DFT results

| Crystal | Symmetry | System | Theory | V/N [A^3/atom] | lab value |
|---|---|---|---|---|---|
| TmEuIr2Ge4 | Immm | - | PBE+U | 19.9 | - |
| Na₃PSe₃ | P2₁3 | - | PET-OMAD-S (machine-learned potential) | 24.3 | - |
| CuAlCl₂Br₂ | Cm | - | PET-OMAD-S+D3(BJ) (machine-learned potential) | 21.2 | - |
| RuNiGe₄ | R-3m | - | PET-OMat-S (machine-learned potential) | 16.6 | - |
| Gd₂Pt₆Al₃ | R-3c | - | PBE+U | 18.4 | - |
| Zr₂MoRu₃Si₃ | Amm2 | - | r²SCAN | 15.2 | - |
| CdZn₄Se₅ | I-4m2 | - | GGA-PBE | 25.5 | - |
| MgSiN2 | P3m1 | - | vdW-DF-C09 | 11.1 | - |
| ThFe₂ | Fd-3m | at 3 GPa | GGA-PBEsol | 15.4 | ThFe2 (I4/mmm) at ambient pressure: volume 26.69 Å³/atom (diffraction) |
| CsNaCl₂ | R-3m | +1.5% biaxial strain in the (0001) plane | DFT-LDA | 29.0 | - |
| Li₄ZrTiSi₂O₁₀ | P4mm | +1.2% biaxial strain in the (001) plane | LAK | 10.7 | - |
| SRO | Imma | - | GGA-PBE | 12.4 | SrRuO3 (Pnma): volume 12.08 Å³/atom (diffraction) |